Calculated properties

Q: What does vdW-DF-cx give for Zr3N2 (R-3c)?
A: The E_form is -1.61 eV per atom.

Q: What does DFT-r2SCAN give for Pt3Sr7 (P6_3mc)?
A: The bulk modulus is 28 GPa.

Task: estimate the HSE06+D3 result for Sb2Te2S (R-3m).
Answer: computed smallest direct gap 0.14 eV, computed energy gap including spin-orbit interaction 0.26 eV, crystal density 6.40 g/cc and decomposition energy (negative if stable) 3 meV per atom

Q: What does r2SCAN+rVV10 give for HgZn2Te3 (Imm2)?
A: The shear modulus of elasticity is 21 GPa and the modulus of elasticity in tension is 54 GPa.

Q: What does r2SCAN+rVV10 give for HgBa2Se3 (Pnma)?
A: The crystal density is 6.33 g/cc, the decomposition energy (negative if stable) is -5 meV per atom and the cohesive energy is 3.92 eV per atom.

Q: What does AMSET without the carriers' screening of phonons (r2SCAN's bands fitted to HSE06's, with spin-orbit coupling) give for cubic antiperovskite Ca3SbN?
A: The hole mobility at 600 K (AMSET) is 48 cm²/(V s), the p-type PF_max (AMSET, 600 K) is 5.5 μW/(cm K²), the Seebeck coefficient calculated with AMSET at 600 K and a hole concentration of 10¹⁹ cm⁻³ is 252 μV K⁻¹, the ZT_max (p-type, T = 600 K, κph assumed) is 0.27, the μh (AMSET, 600 K, second-best axis) is 48 cm²/(V s) and the polar optical phonon scattering rate of holes in the pure crystal at 600 K is 123.1 per ps.

Task: estimate the r2SCAN+U result for V3SrO7 (Pmmn).
Answer: atomic volume 13.6 A^3/atom
As measured, it has a volume of 13.36 Å³/atom (125 K, diffraction).

Q: What does phonons alone in PBEsol, with the spins held in order, at 300 K give for CoFe5 (Cmmm)?
A: The phonon-limited electron mean free path at 300 K is 13.5 nm and the ρph(300 K) is 8.12 μΩ cm.

Task: estimate the r2SCAN+rVV10 result for BiIn2Te3 (Immm).
Answer: crystal density 7.19 g/cc, decomposition energy (negative if stable) 58 meV per atom, cohesive energy 2.85 eV per atom and density of states at the Fermi level 0.45 per eV per atom

Task: estimate the DFT-r2SCAN result for Cu3BaAs2 (C2/m).
Answer: atomic volume 19.4 A^3/atom

Task: estimate the at 0 K, r2SCAN+rVV10 result for SnRb2O2 (P2_12_12_1).
Answer: largest clamped electro-optic coefficient 0.56 pm/V, maximum clamped electro-optic figure of merit n³r 3.9 pm/V and maximum clamped electro-optic figure of merit n³r/ε (ε along the field) 0.59 pm/V

Q: What does a model fitted to full electron-phonon transport (PBEsol, on bands fitted to HSE06's) give for PtSm2BaO5 (P4/mbm)?
A: The n-type PF_max (averaged over directions, model fitted to full electron-phonon matrix elements) is 4.0 μW/(cm K²).

Task: estimate the HSEsol result for HgMgS2 (I-42d).
Answer: computed smallest direct gap 2.23 eV, computed energy gap including spin-orbit interaction 2.21 eV, crystal density 5.09 g/cc and decomposition energy (negative if stable) 33 meV per atom

Q: What does r2SCAN with spin-orbit coupling give for monoclinic GaTe (C2/m)?
A: The E_inv (r2SCAN, negative for inverted bands) is 1.35 eV.

Task: estimate the DFT-r2SCAN result for VLaN3 (P1).
Answer: r2SCAN-BTE phonon thermal conductivity at 300 K, maximised over all directions 8.73 W m⁻¹ K⁻¹

Task: estimate the r2SCAN+rVV10 result for zincblende CuBr.
Answer: computed bandgap energy 0.88 eV
As measured, CuBr (F-43m) has a band gap of 2.91 eV (γ, 298 K, direct).

Q: What does DFT-r2SCAN give for a (110)-oriented NiNdSi2 surface (Cmcm) (no spin)?
A: The vacuum work function is 2.97 eV.

Task: estimate the DFT-r2SCAN result for cubic ZrSrO3.
Answer: atomic volume 14.3 A^3/atom
As measured, ZrSrO3 (Pnma) has a volume of 13.79 Å³/atom (diffraction).

Task: estimate the DFT-r2SCAN result for AlTaTi2C2 (P6_3/mmc).
Answer: imaginary part of the interband dielectric function averaged over 800–2500 nm 31.4, spectrally averaged (700–1350 nm) volume-normalised absorption of a small nanosphere in water 4.8 μm² per μm³ and spectrally averaged (400–700 nm) volume-normalised absorption of a small nanosphere in water 13.4 μm² per μm³

Q: What does DFT-r2SCAN give for LaRbO2 (R-3m)?
A: The phononic thermal conductivity κph parallel to the crystallographic a axis at 300 K from the BTE at the r2SCAN level is 5.45 W m⁻¹ K⁻¹, the κph(300 K) parallel to b from the Peierls–Boltzmann equation at the r²SCAN level is 5.45 W m⁻¹ K⁻¹, the c-axis lattice thermal conductivity at 300 K from the Boltzmann transport equation with r2SCAN is 2.36 W m⁻¹ K⁻¹, the phonon mean free path at which the normalized cumulative κL reaches 0.5 (BTE with r2SCAN, T = 300 K) is 10.9 nm, the isotopically pure average lattice thermal conductivity at 300 K (r2SCAN, BTE) is 4.43 W m⁻¹ K⁻¹ and the four-phonon scattering rate of heat-carrying phonons normalized to their total rate at 300 K (Boltzmann equation, r2SCAN functional) is 14.1 %.

Task: estimate the r2SCAN+U, Reuss's bound at 300 K result for Li4Cr5Ti3O16 (Cm).
Answer: bulk modulus at 300 K (Reuss average, r2SCAN+U) 153.9 GPa

Q: What does HSEsol give for GaCuTeS (Cc)?
A: The ε(0) is 10.4.

Task: estimate the DFT-r2SCAN result for AlTh (Cmcm).
Answer: bandwidth of hyperbolic dispersion 0.00 eV, metric chroma (C*) 3, lightness index L* 83, a* 0.00, b* (yellowness/blueness) -3 and minimum principal-axis plasma energy ħω_p,min 2.14 eV

Task: estimate the DFT-r2SCAN result for PbNi2Dy6 (Immm).
Answer: atomic volume 25.5 A^3/atom